Simulation summary

[DFT (r2SCAN)] K2PdTe2 [Immm]: volume per atom = 32.8 Å3/atom
[HSE03] (110)-oriented CoPtZn₂ surface [Fm3̄m, cubic], 4.2 Å film: calculated VBM–CBM gap = 0.00 eV
[MACE-MPA-0 (machine-learned potential)] alpha-PbO2-type GeO2 [Pbcn]: B0 = 212 GPa; vs experimental value: bulk modulus = 256 GPa (powder, diamond-anvil X-ray diffraction)
[OFR2] SnSbTe₃ [P1̄, triclinic], neutral antisite Sb on the Te sublattice (Sb_{Te}) (next to 3 Sb and 3 Sn), 30-atom cell: density of states N(E) averaged over approximately EF ± 0.4 eV = 0.450 states/eV per atom
[hybrid DFT (HSE06)] MgHg2ZnS4 [R3m]: calculated VBM–CBM gap = 1.55 eV
[DD-r2SCANH] Cu₂MnSiS₄ [I4̄2m, tetragonal]: magnetization M = 0.62 μB/atom
[SOGGA] YbPt₃ [Pm3̄m, cubic]: density of states N(E) averaged over approximately EF ± 0.2 eV = 0.943 states/eV per atom, ⟨vF⟩ = 4.153 10⁵ m/s
[TPSS] InSiTe₃ [P3̄1m, trigonal], substitutional Ru on the Te site (Ru_{Te}), 5.56% Ru: calculated gap between the highest occupied and lowest unoccupied levels = 0.000 eV
[AM05] CrCl3, sheet: conduction band minimum below the vacuum level = 4.64 eV
[MACE-MPA-0 (machine-learned potential)] Y₄PtSe₂S [P2/m, monoclinic], substitutional Lu on the Y site (Lu_{Y}) (next to 1 Pt, 2 S and 3 Se), 1 in 16: ΔE_sub = 0.19 eV
[DFT (r2SCAN)] Cd₄FeOSe₄ [I4̄, tetragonal], neutral Cd-site vacancy (V_{Cd}), 30-atom cell: maximum host-atom displacement = 0.346 angstrom
[DFT (r2SCAN)] HfZr₅MnZn₅ [Imm2, orthorhombic]: density of states N(E) averaged over approximately EF ± 0.4 eV = 0.509 states/eV per atom, ΔE_mix vs. Immm Zr₆MnZn₅ and Immm Hf₆MnZn₅ = -1.899 meV per atom